| compound | space group | system | theory | remark | result | expt. |
|---|---|---|---|---|---|---|
| fcc Au(111)/Rh(111) bimetal junction with fcc Rh | - | written bottom/top, 13:16 surface unit cells matched, mismatch strain up to 1.1%, each crystal twisted by 14° from the previous one (close-packed rows) | DFT-PBEsol | the same calculation in r2SCAN missed its lab check; an idealized interface | work of adhesion (between the lower Au and the upper Rh) 2.68 J/m² | - |
| molybdenum (Mo) | Im3̄m | Al_Mo at the 71° mixed 1/2⟨111⟩ dislocation, slip vector 1/2⟨111⟩ on (110), line sense along ⟨111⟩, one defect per 8.1 Å of dislocation length | RPBE on PBEsol geometries | the same calculation in r2SCAN missed its lab check in other metals | binding energy to the dislocation (positive if they attract) 0.42 eV | - |
| wet-etch step in which HF and H₃O⁺ in water jointly break the B-N bond of the SiBN cluster model B(OH)₂-NHSiH₃ | - | microsolvated by 3 additional H2O, c(preassociated etchant) = 1 mol/L, associative path | PBE0-D3(BJ)/SMD//B3LYP-D4 | this method missed its lab check | Gibbs energy barrier at 25 °C (largest rise from the reactants or any minimum reached first) 41.0 kJ/mol; log10 of the Eyring rate per bond in s⁻¹ (25 °C, 1 mol/L of preassociated etchant) 5.6 | - |
| the reaction Al(N(CH3)2)2(acac)* → Al(N(CH3)2)(acac)* + N(CH3)2* on Al-terminated RuAl(100) | - | acac: acetylacetonate | harmonic transition-state theory on r2SCAN+rVV10//rev-vdW-DF2 | the same calculation in rev-vdW-DF2 missed its lab check on barriers; the program warned about an electronic state | log10 of the forward rate constant in s⁻¹ (200 °C) 9.0; log10 of the forward rate constant in s⁻¹ (300 °C) 9.5; log10 of the forward rate constant in s⁻¹ (400 °C) 9.9; log10 of the backward rate constant in s⁻¹ (300 °C, per site at unit coverages) 10.2; log10 of the reaction probability per collision from the gas (300 °C) 0.0 | - |
| nickel at the coincidence-lattice interface of copper (111) with the titanium-terminated (111) face of TiN | - | Cu replaced by a solute atom 1.1 Å from the interface, coverage one solute per 0.66 nm², 4 and 3 surface cells matched, relative rotation 30°, TiN strained -2.4% and -2.4% | DFT-r2SCAN | not checked against measurements; an idealized interface, with no sites tried inside the TiN | segregation energy from a substitutional site in bulk Cu (negative if bound) -0.14 eV | - |
| C_i at the asymmetric 70° GB (10 6̄ 4̄ 1)/(8 6̄ 2̄ 9̄), hcp Ru | - | site no. 39 of 94 in order of increasing energy from a machine-learning potential, 0.99 solutes per nm² | DFT-r2SCAN | - | shortest C-Ru distance 1.98 Å; Bader charge of the C solute -0.82 e; Voronoi volume of the C solute 10.0 Å³ | - |
| gas-phase DEA channel GaH(OH₂) + e⁻ → Ga(OH₂)⁻ (as loosely bound fragments) + H | - | - | r2SCAN-D4//ωB97X-D3(BJ) | not checked against measurements | thermochemical threshold energy at 0 K 2.23 eV | - |
| interstitial H near the interface of HfO2/SiO2 on Si(110) | - | 5.2 Å into the amorphous HfO2 from interface 3, the second interface of SiO2 with HfO2, bonded to 1 O at charge +1, bonded to 2 Hf at charge -1 | HISS | one site in one model; shallow levels aren't counted; its depth differs with its charge | stable charge with the Fermi level at the VBM of Si 1 e; stable charge with the Fermi level at the CBM of Si -1 e | - |
| gas-phase ion-pair formation e⁻ + MgCl(NMe2) → Mg(NMe2)⁺ + Cl⁻ + e⁻ | - | - | PBE0-D3(BJ)//ωB97X-D3(BJ) | not checked against measurements; a ground state's spin is unsure | thermochemical threshold energy at 0 K 7.94 eV | - |
| Mg dopant on the Al sublattice at the (101̄0)-plane 180° domain wall in wurtzite AlN | - | zigzag polarity inversion boundary (IDB*), -2% biaxial strain normal to [0001], defect charge -1 e, one defect for every 92 Å² of boundary, boundary forced to advance as a plane | r2SCAN on r2SCAN+rVV10 geometries | not checked against measurements; uncorrected for its images' field, which can attract the wall | barrier for the wall to step through the defect (easier direction) 3.734 eV; barrier for the wall to step through the defect (harder direction) 3.928 eV; highest overall climb for the wall to pass the defect (easier direction) 3.925 eV; highest overall climb for the wall to pass the defect (harder direction) 3.939 eV | - |
| trisilylamine adsorbed on bare cubic TaN(100), distorted | - | coverage 0.65 per nm², reacted: split into SiH2 (on N and Ta), 3 × H (on Ta) and Si2NH4 (on N and Ta), 3 Si-H and 1 Si-N bonds opened | vdW-DF2 | the same calculation in r2SCAN+rVV10 missed its lab check; the thin slab distorts; the surface is metastable, as it has a lower form; other products may be lower | reactive adsorption energy from the gas (negative if exothermic) -2.68 eV | - |
| the reaction Ta((CH3)3CN)(N(CH3)2)3* → Ta(CH3C(CH2)(CH3)N)(N(CH3)2)3* + H* on Al-terminated Al3Ta(110) | - | - | rev-vdW-DF2 | this method puts whole depositions too far uphill | reaction energy (each species adsorbed separately) 0.17 eV | - |
| PtO₂* dissociation to PtO* + O* at the (111) surface of platinum | - | - | optB88-vdW//rev-vdW-DF2 | this method puts whole depositions too far uphill | reaction energy (each species adsorbed separately) 0.17 eV | - |
| H₂* + Cl* → HCl* + H* on an Co/Si-terminated CoSi₂(110) slab | - | - | harmonic transition-state theory on r2SCAN+rVV10//rev-vdW-DF2 | the same calculation in rev-vdW-DF2 missed its lab check on barriers | log10 of the forward rate constant in s⁻¹ (200 °C, per site at unit coverages) -0.6; log10 of the forward rate constant in s⁻¹ (300 °C, per site at unit coverages) 1.8; log10 of the forward rate constant in s⁻¹ (400 °C, per site at unit coverages) 3.4; log10 of the backward rate constant in s⁻¹ (300 °C, per site at unit coverages) 9.5 | - |
| Ge(100)-(2×1) with every dimer capped by one OH and one H, the OH groups aligned on one side of the row | - | Hf atom (in C9H24HfN3; bonded to 3 N, and to O of the surface) of the adsorbed product of the step O-H* + Hf(NEtMe)4 → O-Hf(NEtMe)3* + HNEtMe, surface coverage 0.78 nm⁻² | HSE06 ΔSCF on r2SCAN+rVV10 geometries | not checked against measurements; the product may have lower forms; less sure for a transition metal in a compound | core-level Hf 4f7/2 binding-energy shift (relative to Hf bonded to 4 N in gaseous Hf(NEtMe)4) -0.18 eV | - |
| Al2O3 on As-terminated GaAs(001) | - | O atom (bonded to 3 Al at 1.71 to 1.91 Å; 1.9 Å into the amorphous Al2O3 from the interface) in a stack | r2SCAN ΔSCF on HSE06 geometries | atoms' shifts narrowly missed their lab check; one small model of the interface | core-level O 1s binding-energy shift (relative to the mean line inside the amorphous Al2O3) -0.56 eV | - |
| gas-phase dissociation tBuI → tBu + I | - | parent molecule: tert-butyl iodide | ωB97M-V//ωB97X-D3(BJ) | not checked against measurements | bond dissociation energy at 0 K 2.21 eV | - |
| α-aluminum(III) oxide | R3̄c | nitrogen replacing oxygen adjacent to carbon replacing oxygen, charge 0, spin 1/2, about C1 symmetry, nucleus: C with 1 N at 1.54 Å and 3 Al at 1.94 to 2.04 Å, part of the defect and with the most spin | PBEsol on HSE06 geometries | - | isotropic ¹³C hyperfine coupling a 41.1 MHz; axial ¹³C hyperfine coupling b (A∥ = a + 2b) 56.3 MHz; net spin on the atom (in its Voronoi cell) 0.577 electrons | - |
| clean Cu(111) surface | - | reaction AlMe3 → AlMe2* + Me* (AlMe3 = trimethylaluminium) at a full inhibitor layer of acetic acid (bound by AcOH → C2H3O2* + ½ H2; 6.7 per nm²), 1.48 nm² supercell | optB88-vdW//r2SCAN+rVV10 | not checked against measurements; the inhibitors move aside, over an unknown barrier | reaction energy (from the separated reactants to the adsorbed products) -1.52 eV | - |
| free pair of neutral phosphorus and molybdenum atoms | - | lowest-energy state found, with respect to the isolated atoms | scalar-relativistic r2SCAN | not checked against measurements | interaction energy (0.5 Å apart) 1187.3 eV; interaction energy (0.6 Å apart) 677.6 eV; interaction energy (0.7 Å apart) 417.9 eV; interaction energy (0.8 Å apart) 266.9 eV; interaction energy (0.9 Å apart) 170.8 eV; interaction energy (1 Å apart) 107.9 eV | - |
| Pt2CdZn | P4/mmm | - | DFT-r2SCAN | not checked against measurements | share of the Fermi surface area (open sheets) 95 %; share of the Fermi surface area (closed hole pockets) 5 % | - |
| solid Zr(C11H23N2)(C5Me5)(Me)2 (C11H23N2 has SMILES CCN=C([N-]C(C)(C)C)C(C)(C)C) | - | disordered molecular crystal modeled as ordered, space group P21/c, 4 formula units in the primitive cell | rev-vdW-DF2 | - | mean Zr-N bond length 2.281 Å; mean Zr-C bond length 2.488 Å; shortest intermolecular C-H contact 2.70 Å; shortest intermolecular H-H contact 2.14 Å; shortest intermolecular C-C contact 3.57 Å | - |
| amorphous In-Zn oxide (In:Zn = 1:3) | - | Zn atom (bonded to 4 O; 3.59 Å from the defect) at an O vacancy (charge +2; the missing O was bonded to 2 In and 1 Zn; nearest metals In at 2.3 Å, Zn at 2.3 Å, In at 2.7 Å, Zn at 2.8 Å and Zn at 2.9 Å) | DFT-r2SCAN | such values missed their lab check; a learned potential made the glass | quadrupole coupling C_Q of ⁶⁷Zn -15.0 MHz; field-gradient asymmetry η 0.49 | - |
| gaseous Sc(SiH3)Cl2 | - | name: dichloro(silyl)scandium | PBE0-D3(BJ)//ωB97X-D3(BJ) | not checked against measurements | vertical ionization energy 9.12 eV; adiabatic ionization energy (the cation is rearranged) 7.92 eV; vertical electron affinity 1.64 eV; adiabatic electron affinity 1.93 eV; anion vertical detachment energy 2.18 eV | - |
| a free-standing (001) film of 6 cation layers cut from antipolar orthorhombic (Pbca) ZrO2 | - | indexed on a 10.1 × 5.3 × 5.1 Å cell, at +3% biaxial strain, bare | LDA on r2SCAN+rVV10 geometries | not checked against measurements | surface energy (mean of both faces, relative to the equally strained crystal) 1.73 J/m²; energy relative to the bulk monoclinic (P21/c) phase without strain 667.9 meV per cation; energy of the equally strained crystal that it was cut from relative to the bulk monoclinic (P21/c) phase without strain 161.1 meV per cation; magnitude of the difference between its faces' vacuum levels 0.00 eV | - |
| hafnium adatom on the silicon-terminated (021) face of C49-phase HfSi₂ | - | terminating atoms displaced, lowest energy found at the periodicity of the truncated bulk | DFT-PBEsol | not checked against measurements; may include the magnetism of the slab's underside; uses lower magnetic states in which it wasn't relaxed | effective formation energy (against the bulk, stoichiometric crystal at 300 °C) 2.26 eV | - |
| gaseous PtI3 | - | - | PBE0-D3(BJ) | - | shortest Pt-I distance (centre to ligand) 2.462 Å; longest Pt-I distance (centre to ligand) 2.492 Å; intrinsic atomic orbital charge on the central Pt 0.36 e; Bader charge on the central Pt 0.07 e | - |
| amorphous InGaZnO4 | - | Ga atom (neighbours O at 1.86, 1.90, 1.91 and 1.94 Å; nearest metal Zn at 2.94 Å; 2.05 Å from the defect) at an O vacancy (charge +1; the missing O was bonded to 2 In and 2 Ga; nearest metals In at 2.0 Å, Ga at 2.1 Å, Ga at 2.3 Å, In at 2.6 Å and Zn at 2.9 Å) | HSE06 on r2SCAN geometries | not checked against measurements; a learned potential made the glass; it may ionize in a larger cell; this method's Ga and In couplings were 30 to 70% too small in two measured radicals; the isotropic part lacks core polarization; this form is never the stable one in HSE06 | isotropic ⁶⁹Ga hyperfine coupling 280 MHz; principal ⁶⁹Ga hyperfine value (smallest in size) 256 MHz; principal ⁶⁹Ga hyperfine value (middle in size) 259 MHz; principal ⁶⁹Ga hyperfine value (largest in size) 324 MHz | - |
| α-ditantalum carbide | - | - | rev-vdW-DF2 | - | volume 13.8 Å³ per atom | volume 13.77 Å³/atom (293 K, diffraction) |
| second intermediate in the aqueous cleavage of the Hf-O bond of Hf(OH)3-OZr(OH)3 (a cluster model of doped or mixed HfO2) by HF with H3O⁺ | - | 3 further explicit waters, etchant at 1 mol/L, its parts already together, a path on which the metal first binds the new group; at this point: with the bond whole and a new group other than water on the metal | ωB97M-V/SMD//B3LYP-D4 | - | Hf-O Wiberg bond order (bond to the leaving group) 0.46; intrinsic atomic orbital charge on the central Hf 1.76 e; intrinsic atomic orbital charge on the leaving O -0.81 e; Hf-F Wiberg bond order (new bond) 0.68 | - |
| the aqueous conversion of [Ga(NO2)(H2O)5]²⁺ (octahedral, singlet, ligand bound by 1 O) to [Ga(NO2)(H2O)4]²⁺ (capped octahedral, singlet, ligand bound by 1 N and 2 O) | - | balanced by liquid water; ligand, in any protonation state: nitrite | ωB97M-V/SMD//B3LYP-D4 with no outer waters | not checked against measurements | standard Gibbs energy change at 25 °C 8.0 kJ/mol | - |
| amorphous In-Ga-Zn-O (In:Ga:Zn = 1:4:1) | - | O atom (bonded to 2 In and 2 Ga; 2.56 Å from the defect) at an O vacancy holding one H (charge +1; as H on metal; the missing O was bonded to 1 In and 2 Ga; nearest metals Ga at 1.9 Å, In at 2.5 Å, Ga at 2.9 Å, Ga at 2.9 Å and Ga at 3.3 Å) | HSE06 on r2SCAN geometries | such values missed their lab check; a learned potential made the glass; the sign means little, as η is near 1 | quadrupole coupling C_Q of ¹⁷O -3.03 MHz | - |